Computed values

Crystal	Space group	Case	Method	Bulk modulus B [GPa]	experiment
rubidium sodium manganese fluoride (Rb₂NaMnF₆)	I4/mmm	-	r2SCAN+U	47	-
beryllium aluminum chromium oxide (Be₂AlCrO₅)	Cc	-	PBE	190	-
BaSc₂OF₆	Cmmm	-	r2SCAN	97	-
tantalum tungsten carbide (Ta₃W₅C₇)	P4/mmm	-	r2SCAN	359	-
W₁₁B₄P₄	P4̄m2	-	r2SCAN	297	-
Pd₂AgSn₆ intermetallic	Immm	-	r2SCAN	79	-
zirconium chromium silicide (Zr₄CrSi₃)	I4/mcm	-	r2SCAN	126	-
chalcopyrite cadmium tin diarsenide	-	-	r2SCAN+rVV10	58	-
antiperovskite Ca₃PbO	Pm3̄m	-	r2SCAN+rVV10	60	-
kesterite copper zinc tin sulphide	-	-	r2SCAN+rVV10	81	bulk modulus = 74 GPa (ordered kesterite, 300 K, high-pressure powder XRD)
gamma-Na₂UF₆	-	-	r2SCAN	52	-
vanadium manganese silicide (VMnSi₄)	P4/mmm	-	r2SCAN	179	-
ZrCoGeO	P4/nmm	-	r2SCAN	167	-
rubidium iron nitride (RbFeN₂)	Fd3̄m	-	r2SCAN	125	-
sodium protactinium selenide (Na₃PaSe₄)	P2/c	-	r2SCAN+rVV10	33	-
lanthanum iridium platinum silicide (La₂Ir₃PtSi₄)	P4̄m2	-	PBE	146	-
lutetium indium hafnium oxide (Lu₂In₂Hf₃O₁₂)	P1̄	-	r2SCAN	178	-
CrB-type zirconium monosilicide	-	-	PBE	143	-
gadolinium titanium carbide (GdTiC₂)	R3̄m	-	PBE	166	-
diberyllium boride	P6̄2m	-	PBE	158	Be2B (Fm-3m): bulk modulus = 124 GPa (298 K, adiabatic)
lanthanum mercury nitride (La₃HgN)	Imma	no spin	r2SCAN	69	-
Cs₂HgSnPo₄	P4/nbm	-	r2SCAN+rVV10	17	-
NbMnB	P-62m	-	r2SCAN	286	-
Co₂ZrGa Heusler alloy	-	-	PBE	166	-
europium palladium germanide (EuPdGe)	Pnma	-	r2SCAN	82	-
MgCrN2	P63/mmc	-	r2SCAN	212	-
Gd₂LuAu₂ intermetallic	P4/mbm	-	r2SCAN	78	-
NaCl-type scandium monophosphide	-	-	PBE	98	-
ZrHgGa	Cmmm	-	r2SCAN	100	-
tantalum nickel beryllium boride (Ta₃Ni₃BeB₂)	P6̄2m	-	r2SCAN	261	-
lithium tetrahydrogallate	Cc	-	r2SCAN	6	-
NbFe2P2	I4/mmm	-	r2SCAN	246	-